LDA predicts that Co₃Zn₂ (#166) (ferromagnetic) has a near-Fermi-level density of states (DOS, window half-width ≈ 0.4 eV) of 1.043 states/eV per atom, a spin polarization ratio near the Fermi energy of -48.38 % and a highest spin moment of any atom of 1.472 μ_B. HSE06 predicts that a sheet of HfO2 has a computed bandgap energy of 6.65 eV. MACE-MPA-0 (machine-learned potential) predicts that CaO₆Ru₂Sr (#121) (-1.6% equibiaxial strain in (001)) has an elastic strain energy of 3.330 meV/atom and an avg. in-plane stress (+ = tension) of -2.821 GPa. PBE gives cubic antiperovskite AsCa₃N a computed direct gap E_g,dir of 0.632 eV. PBE+U gives CoCsO₄P (#4) a cell length a of 9.361 Å, a lattice constant b of 5.537 Å, a unit cell dimension c of 9.412 Å and a cell angle beta (conventional cell) of 90.30 degrees. PBE predicts that AsIn₂Sb (#115) (+3% equibiaxial strain in (001)) has a cell length a of 4.675 Å, a unit cell dimension c of 6.198 Å, a ρ of 5.226 g/cm^3, a nearest-neighbor distance averaged over all atoms of 2.777 Å, a distance from antimony to the closest atom in its first coordination shell of 2.863 Å and a longest Sb–neighbour distance in the first coordination sphere of 2.863 Å. Experimentally, Ge (Fd-3m) has a longitudinal speed of sound of 5.32 km/s and a transverse speed of sound of 3.1 km/s (293 K). Experimentally, Ge (phase not stated) has a Debye temperature of 366 K (1 to 4 K, calorimetric). GFN1-xTB (tight binding) predicts that simple cubic germanium has a polycrystalline P-wave velocity of 4.720 km/s, a transverse acoustic velocity v_T in polycrystalline form of 2.154 km/s and an elastic-constant Debye temperature T_D of 266.7 K. GFN1-xTB (tight binding) predicts that AlGa₄InP₆ (#8) (+1% equibiaxial strain in (100)) has an atomic volume of 23.0 Å³ per atom. LDA gives CoFe₃Ni₈ (#10) a distance from nickel to the closest atom in its first coordination shell of 2.423 Å and a longest Ni–neighbour distance in the first coordination sphere of 2.455 Å. PET-MAD-S 1.6 (machine-learned potential) predicts that C₂Ge₂NbSi₃ (#156) has a lowest Γ-point phonon frequency excluding acoustic modes (imaginary reported as negative) of 58.61 cm^-1. GFN1-xTB (tight binding) predicts that WMoS2Se2 (P-6m2) (-2% uniaxial strain along [1-100]) has a lowest Γ-point phonon frequency excluding acoustic modes (imaginary reported as negative) of 19.92 cm^-1. SCAN gives Al₂AsGa₂P₃ (#38) (+3.6% [001]/[010] shear strain) (remark: doubtful: the result may have an error that comes from the set-up or the analysis) an average electron effective mass of 0.31 m_0. rev-vdW-DF2 gives Zn2SSe (Amm2) an atomic volume of 20.0 Å³ per atom. r2SCAN+SOC gives CSiV₂ (#59) (at 3 gigapascals) a near-Fermi-level density of states (DOS, window half-width ≈ 0.2 eV) of 0.642 states/eV per atom. Measurements on SnTe (Fm-3m) find a volume of 31.45 Å³/atom (diffraction). PBEsol predicts that rocksalt tin telluride (#225) has an atomic volume of 30.9 Å³ per atom. PET-OMat-S (machine-learned potential) gives Ge₂N₄Sn (#9) a lowest Γ-point phonon frequency excluding acoustic modes (imaginary reported as negative) of 94.80 cm^-1. PBEsol predicts that Sc3AlN4 (I4/mmm) (-0.5% biaxial strain in the (001) plane) has a strain perpendicular to the (001) plane of 0.295 %. Measurements on GeO2 (phase not stated) find a formation enthalpy of -551 kJ/mol, or -1.9 eV/atom (298 K). r2SCAN gives α-cristobalite GeO2 (P41212) (remark: doubtful: it includes the strain energy of another functional's geometry) an enthalpy of formation of -1.71 eV atom⁻¹. PET-OMat-S (machine-learned potential) gives NbSiC2 (R3m) an atomic volume of 12.5 Å³ per atom. PBE gives MoN₂Ru (#36) (-2% equibiaxial strain in (001)) a near-Fermi-level density of states (DOS, window half-width ≈ 0.4 eV) of 0.542 states/eV per atom, an elastic strain energy of 13.00 meV/atom and an avg. in-plane stress (+ = tension) of -10.57 GPa. PBEsol predicts that ClMn₂N (#156) (ferromagnetic (11-20) sheets with alternating magnetization) has a near-Fermi-level density of states (DOS, window half-width ≈ 0.2 eV) of 0.384 states/eV per atom, a highest spin moment of any atom of 2.802 μ_B and an E − E_FM (FM-initialized reference) of -7.15 meV per Mn atom. PBE+D3(BJ) predicts that OSb₂Se₂ (#129) (uniaxial [100] strain of -2%) has a unit cell dimension c of 14.10 Å, a ρ of 6.374 g/cm^3, a nearest-neighbor distance averaged over all atoms of 2.504 Å, a distance from oxygen to the closest atom in its first coordination shell of 2.291 Å, a longest O–neighbour distance in the first coordination sphere of 2.332 Å and an average lateral strain of 0.758 %. r2SCAN gives SrTl (Pm-3m) (+2.4% biaxial strain in the (001) plane, other dimensions held) a near-Fermi-level density of states (DOS, window half-width ≈ 0.2 eV) of 0.543 states/eV per atom, a mean carrier speed at the Fermi energy of 8.597 10⁵ m/s, an elastic strain energy of 8.228 meV/atom and an avg. in-plane stress (+ = tension) of 1.518 GPa. Experiment gives unstrained SnO2 (tetragonal, P42/mnm) a band gap of 3.6 eV. PBE predicts that tin dioxide (#136) (using the VO₂ cell parameters) has a computed direct gap E_g,dir of 3.128 eV.